Calculated properties

Crystal	Space group	System	observed	Functional	Remark	Result
MgCaO$_{2}$	No. 59	-	-	RPA on RPBE's orbitals, for r2SCAN+rVV10's lowest face	-	surface energy γ (RPA) 0.78 J m⁻²
SnHgCu$_{2}$Te$_{2}$Se$_{2}$	No. 5	-	-	r2SCAN+rVV10	-	density 6.63 g/cm³; ΔE vs. competing phases 23 meV/atom; E$_{coh}$ per atom 3.09 eV/atom
CsMnS$_{3}$C$_{3}$N$_{3}$	No. 14	-	-	r2SCAN+rVV10	-	density 2.54 g/cm³; ΔE vs. competing phases 186 meV/atom; E$_{coh}$ per atom 4.92 eV/atom
CaBaSi	No. 62	-	-	r2SCAN	-	density 3.44 g/cm³; ΔE vs. competing phases -39 meV/atom; E$_{coh}$ per atom 3.46 eV/atom
Hf$_{3}$GeO$_{8}$	No. 121	(100)-oriented surface	-	r2SCAN	-	specific surface energy 1.68 J m⁻²
HgAg$_{2}$SiTe$_{4}$	No. 121	(001)-oriented surface	-	r2SCAN+rVV10	-	VBM depth below vacuum 4.92 eV
ZnNdCsTe$_{3}$	No. 63	-	-	HSE06	-	enthalpy of formation -1.31 eV/atom
CdCuAgSiS$_{4}$	No. 82	(001)-oriented surface	-	r2SCAN	-	specific surface energy 0.35 J m⁻²
Sc2Mg2Ag	I4/mmm	(001) surface	-	r2SCAN	-	specific surface energy 0.84 J m⁻²
MoNb$_{2}$Ti$_{3}$B$_{4}$	No. 38	(011)-oriented surface	-	the study of adsorption in HSE06 (starting from r2SCAN's structures)	-	ΔE$_{ads}$(CO) at the HSE06 level -3.372 eV
Mg2CdZn2S5	Cmc21	-	-	r2SCAN	-	calculated energy band gap 2.93 eV
FeCaSi	No. 129	-	-	r2SCAN	-	energy cost of the most favourable interchange of two atoms of different species 2.88 eV
SnAl$_{3}$Ba	No. 107	-	-	r2SCAN	-	magnetization M 0.00 μB/atom
BaMg2	P63/mmc	-	-	r2SCAN+rVV10	-	density 3.08 g/cm³; ΔE vs. competing phases -29 meV/atom; E$_{coh}$ per atom 2.05 eV/atom; density of states at the Fermi energy 0.78 per eV per atom
Sc$_{5}$Ge$_{3}$	No. 193	-	-	r2SCAN+rVV10	-	density 4.61 g/cm³; ΔE vs. competing phases -103 meV/atom; E$_{coh}$ per atom 5.10 eV/atom; density of states at the Fermi energy 0.54 per eV per atom
β-MoAg$_{2}$O$_{4}$	-	-	optical gap = 3.38 eV (the highest of five samples, the lowest being 3.30 eV, at an unstated temperature, by diffuse reflectance, on a powder)	HSE06	-	calculated minimum direct band gap 3.59 eV; calculated band gap with SOC 3.51 eV
Tc$_{2}$Lu	No. 194	-	-	r2SCAN+rVV10	-	calculated energy band gap 0.00 eV
Sc8CN3	R-3m	-	-	r2SCAN+rVV10	-	magnetization M 0.00 μB/atom
Ir$_{2}$HfLu	No. 123	-	-	r2SCAN	-	charge-current spin polarization P$_{j}$ (majority spin positive) 0.00 %; smallest principal plasma frequency 3.42 eV; maximum plasma frequency over all directions 6.96 eV; ρλ product 13.5 10⁻¹⁶ Ω m²; resistivity times electron mean free path along the axis where the product is smallest 7.4 10⁻¹⁶ Ω m²; resistivity times electron mean free path along the axis where the product is largest 22.8 10⁻¹⁶ Ω m²
Li$_{2}$SiO$_{3}$	No. 36	-	-	derived from HSE06, and from the study of doping limits (r2SCAN, against HSE06's band edges)	-	energy span from the hole-doping limit to the electron-doping limit 5.18 eV
Pt$_{4}$RbGe$_{4}$	No. 87	(310)-oriented surface	-	r2SCAN	-	specific surface energy 0.79 J m⁻²
Zr$_{3}$ScN	No. 221	isolated Cr impurity	-	PBEsol	-	chromium heat of solution 1.07 eV; E$_{sol}$(Cr) at the solubility limit 1.12 eV; volume change per Cr solute atom -6.5 Å³
H-phase Ti$_{2}$CS	-	(10$\bar{1}$2)-oriented surface	-	r2SCAN	-	WF 3.17 eV
GaInTe	No. 156	(01$\bar{1}$1)-oriented surface	-	the study of adsorption in HSE06+D4 (starting from r2SCAN's structures)	on one of two sides that nearly tie	adsorption energy E$_{ads}$ of CO calculated using HSE06 with the D4 dispersion correction -0.15 eV
Zr$_{8}$CrSi$_{7}$O$_{32}$	No. 82	-	-	PBE0	the magnetic order is undecided	magnetization M 0.04 μB/atom
Ca2V2O7	P-1	-	-	r2SCAN (on a learned potential's structures, which DFT didn't relax again where its forces were small, with any size correction from that potential's own relaxations)	-	migration energy E$_{m}$ of Cu_i along the easiest route 0.9 eV
Al$_{2}$Ag$_{2}$Te$_{3}$S	No. 5	-	-	r2SCAN	-	density 5.07 g/cm³; ΔE vs. competing phases 31 meV/atom; E$_{coh}$ per atom 3.37 eV/atom
ZrN	No. 194	point defect v$_\text{N}^{0}$	-	r2SCAN	-	net moment change per monovacancy (ΔM$_{vac}$) 0.00 Bohr magnetons
Al$_{2}$Co$_{15}$Pr$_{2}$	No. 166	(10$\bar{1}$1)-oriented surface	-	r2SCAN	-	specific surface energy 1.77 J m⁻²
Zr	Fm-3m	(331) surface	Zr (α (hcp), P63/mmc): mean surface energy = 1.9 J/m²	r2SCAN	-	specific surface energy 1.73 J m⁻²
ordered Hf$_{0.5}$Ti$_{0.5}$C	No. 166	(10$\bar{1}$4)-oriented surface	-	the study of adsorption in HSE06 (starting from r2SCAN's structures)	-	DFT-HSE06 adsorption energy of atomic hydrogen -0.74 eV; DFT-HSE06 adsorption energy of atomic sulfur -1.31 eV; E$_{ads}$(H) − E$_{ads}$(S) (HSE06) 0.57 eV
NiRb$_{2}$As$_{2}$	No. 63	-	-	r2SCAN	-	atomic volume 29.0 A^3/atom